Calculated properties

| formula | symmetry | case | method | remark | result | observed |
|---|---|---|---|---|---|---|
| tetragonal Ag₂BaGe₂ | I4/mmm | - | r2SCAN-L | - | atomic volume 23.2 Å³/atom | volume 22.42 Å³/atom (diffraction) |
| tetragonal BiVNbTi | I4/mmm | +0.5% (100) biaxial strain | r2SCAN | - | DOS within ~0.2 eV of EF 0.709 states/eV per atom; E_strain 0.612 meV per atom; mean in-plane normal stress in the tension-positive convention 1.152 GPa | - |
| monoclinic Sr₂P₂O₇ | C2/m | - | AM05 | - | formation energy -2.78 eV atom⁻¹ | - |
| PbTiO3 | Pm-3m | on the lattice of PbWO3 | HSE06 | without LO-TO splitting | highest optical phonon frequency at Γ 449 cm⁻¹ | unstrained PbTiO3 (tetragonal perovskite, P4mm): highest zone-centre phonon 626.8 cm⁻¹ (ceramic, 300 K, unpolarised Raman) |